NaSrSb (P-62m): calculated and measured properties

Lattice constant a. Calculations give 8.176 Å with PBEsol. In the lab it is 8.218 Å (single crystal, 200 K, single-crystal X-ray diffraction).

Lattice constant c. Calculations give 4.829 Å with PBEsol. Measurements give 4.848 Å (single crystal, 200 K, single-crystal X-ray diffraction).